Compound, Space group, Method, Result, experiment
LiF, Fm-3m, "PBEsol, at 300 K with vibrations", atomic volume at 300 K with phonon contributions (PBEsol) 8.42 Å3/atom, volume 8.17 Å³/atom (diffraction)
orthorhombic Sn2Ga2Sr3, Immm, r2SCAN, E_form -0.72 eV atom⁻¹, -
tetragonal ZnCuPS4, I-4, r2SCAN+rVV10, magnetic moment per atom 0.00 Bohr magnetons per atom, -
rhombohedral PdAgO3, R-3, PBEsol, mean atomic volume 11.9 Å3/atom, -
orthorhombic Sn2CaCl6, Amm2, HSE06, calculated Eg^dir 3.82 eV, -
hexagonal Ni2Co3Ce, P6/mmm, r2SCAN, bulk modulus 151 GPa, -
trigonal Ni3NaO6Br, P3, r2SCAN+rVV10, crystal density 4.17 g/cm^3; energy of cohesion 4.18 eV atom⁻¹, -
tetragonal CoNiTl2Cl6, P4/mmm, r2SCAN+U+rVV10, E_form -1.08 eV atom⁻¹, -
rhombohedral InBi2Te3Cl3, R-3, r2SCAN+rVV10, mean atomic volume 31.8 Å3/atom, -
tetragonal TaUKO6, P4/nmm, r2SCAN, magnetic moment per atom 0.00 Bohr magnetons per atom, -
orthorhombic Ni3Rb2S4, Fmmm, r2SCAN, E_form -0.88 eV atom⁻¹, -
orthorhombic ReWTa, Cmmm, r2SCAN, magnetic moment per atom 0.00 Bohr magnetons per atom, -